Calculated properties

| Crystal | Space group | Case | Theory | Remark | Result | observed |
|---|---|---|---|---|---|---|
| Fe$_2$Co$_2$Ga | R$\bar{3}$m, rhombohedral | - | PET-OMat-S (machine-learned potential) | - | minimum optical phonon frequency ω$_{min}$ at the Γ point (imaginary modes negative) 186.0 cm-1 | - |
| ordered Ga$_{0.625}$Al$_{0.375}$P | R3m, rhombohedral | - | PBEsol+D3 | doubtful: it includes the strain energy of another functional's geometry | E$_f$ -0.5 eV/atom | - |
| SrCo$_2$SiGe | I4mm, tetragonal | - | HSE | doubtful: a missing or small moment may come from starting with too little spin, or none | c$_{33}$ 84.89 GPa; c$_{44}$ 77.43 GPa | - |
| Pb$_2$TiSnO$_6$ | Fm$\bar{3}$m, cubic | - | HSEsol | - | calculated direct band gap 3.676 eV | - |
| Ag2TlFeS4 | I-4 | on the lattice of Ag2TlInS4 | PBEsol+DMFT | - | largest paramagnetic-state d-shell local moment at long times 3.374 μ_B; largest instantaneous d-electron local moment 3.468 μ_B | - |
| Ag$_2$MnGeS$_4$ | I$\bar{4}$, tetragonal | spin spiral, turn angle 120° | GGA-PBEsol | - | largest atomic spin magnetic moment 4.068 μ_B; ΔE vs. the calculation with initially parallel spins -19.59 meV per Mn atom | - |
| Na2TeO4 | Cmcm | - | GGA-PBEsol | - | E$_f$ -1.4 eV/atom | Na2TeO4 (phase not stated): formation enthalpy -1270.7 kJ/mol (298 K) |
| V$_2$Al | Cmcm, orthorhombic | - | GGA-PBEsol | - | calculated density 5.243 g/cm^3; nearest-neighbor distance averaged over all atoms 2.536 angstrom; lattice parameter a 4.236 angstrom; cell length b 9.300 angstrom; unit-cell edge length c 4.145 angstrom; shortest interatomic distance involving V 2.516 angstrom | - |
| Sb2S7 | P-1 | - | PET-OMAD-S+D3(BJ) (machine-learned potential) | without LO-TO splitting | ω$_{max}$(Γ) 442 cm-1 | - |
| CaAuP | I$\bar{4}$m2, tetragonal | - | r²SCAN | - | c$_{33}$ 163.6 GPa; c$_{44}$ 23.16 GPa; Poisson's ratio (Voigt–Reuss–Hill average) 0.340; longitudinal wave velocity of the polycrystalline aggregate 4.126 km/s; polycrystalline shear wave velocity 2.032 km/s; θ$_D$ from the mean sound velocity 245.2 K | - |
| TaNiPt | C2/m, monoclinic | biaxially strained by +1% in the (001) plane | GGA-PBEsol | - | calculated bandgap energy 0.0 eV | - |
| Ce$_2$PdIn$_8$ | P4/mmm, tetragonal | at 4 GPa | vdW-DF2 | - | net magnetization 0.1 μB per atom | - |
| Ti$_2$PdAg | Fm$\bar{3}$m, cubic | - | AM05 | - | density of states N(E) averaged over approximately E$_F$ ± 0.2 eV 1.633 states/eV per atom; ⟨v$_F$⟩ 2.283 10⁵ m/s; largest atomic spin magnetic moment 0.000 μ_B | - |
| PtPd2Ga | P4/mmm | - | r²SCAN | - | calculated density 13.41 g/cm^3; nearest-neighbor distance averaged over all atoms 2.743 angstrom; lattice parameter a 3.879 angstrom; unit-cell edge length c 3.930 angstrom; mean distance between the gallium site and the 12 closest atoms 2.755 angstrom | - |
| Fe$_3$As | Pm$\bar{3}$n, cubic | - | SOGGA | - | volume per atom 12 A^3/atom | - |
| n-butane (C$_4$H$_{10}$) | - | biaxially strained by -2.4% in the (001) plane | rVV10 | doubtful: two programs disagree under rVV10 | hole effective mass m$_h$* harmonically averaged over directions 3.068 m_0 | - |
| Ta$_3$PbC | Cmcm, orthorhombic | - | r2SCAN+rVV10+SOC | - | volume per atom 17 A^3/atom | - |
| W3Pd2 | I4/mmm | +3% biaxial strain in the (110) plane, other dimensions held | PET-OMAD-S (machine-learned potential) | - | E(ε) − E(0) 41.89 meV per atom; average of the two in-plane principal stresses (tension taken as positive) 13.87 GPa | - |
| Mg$_3$Lu$_4$Al | P4/mmm, tetragonal | - | GGA-PBEsol | without LO-TO splitting | ω$_{max}$(Γ) 233 cm-1 | - |
| K$_2$MnS$_2$ | Ibam, orthorhombic | +1.5% [100] uniaxial strain | GGA-PBEsol | - | hole effective mass m$_h$* harmonically averaged over directions 0.936 m_0; largest atomic spin magnetic moment 4.059 μ_B; E(ε) − E(0) 0.277 meV per atom; applied uniaxial stress (σ > 0 for tension) 0.335 GPa | unstrained K2MnS2 (orthorhombic K2MnS2 type, Ibam): ordered moment 2.279 μB (single crystal, for Mn, 4 K, single-crystal neutron diffraction) |
| Hf$_2$ZrSe$_4$Te$_2$ | Cm, monoclinic | at 8 GPa | r2SCAN+D3(BJ) | - | volume per atom 23 A^3/atom | - |
| Si$_2$C$_3$ | Imm2, orthorhombic | at 1 GPa | r2SCAN-L | - | density of states N(E) averaged over approximately E$_F$ ± 0.2 eV 0.131 states/eV per atom | - |
| CF$_5$NS$_2$ | P$\bar{1}$, triclinic | at 3 GPa | r²SCAN | - | calculated bandgap energy 3.6 eV | - |
| In2HfSiO7 | Cm | -0.8% uniaxial strain along [001] | G0W0+BSE | - | refractive index at 589 nm including excitonic effects 1.920 | - |
| Ni2SSe2 | R-3m | - | GGA-PBEsol | - | density of states N(E) averaged over approximately E$_F$ ± 0.2 eV 0.623 states/eV per atom | - |
| Sr$_4$Au$_3$Sb | I4/mmm, tetragonal | (001)-plane biaxial strain: +2%, cell clamped out of plane | HSE12s+SOC | - | density of states N(E) averaged over approximately E$_F$ ± 0.2 eV 0.441 states/eV per atom; E(ε) − E(0) 6.902 meV per atom; average of the two in-plane principal stresses (tension taken as positive) 1.735 GPa | - |
| AgSbTe2 | R-3m | - | sX-LDA | - | density of states N(E) averaged over approximately E$_F$ ± 0.2 eV 0.155 states/eV per atom; ⟨v$_F$⟩ 5.349 10⁵ m/s | - |
| Zr$_2$TiRh$_3$ | Immm, orthorhombic | +3% [001] uniaxial strain | r²SCAN | - | calculated bandgap energy 0.0 eV | - |
| PbBiSbB$_2$O$_7$ | R3, rhombohedral | fixed BaBiSbB$_2$O$_7$ cell | HSE | - | calculated bandgap energy 3.1 eV | - |
| TiNbSn$_2$As$_2$ | P4mm, tetragonal | - | DFT-LDA | - | volume per atom 19 A^3/atom | - |
| Zr5Ta | P-62m | - | SevenNet-0 (machine-learned potential) | - | bulk modulus B 104 GPa | - |
| Pb2Sn2S3Te | Cm | - | GGA-PBEsol | - | E$_f$ -0.4 eV/atom | - |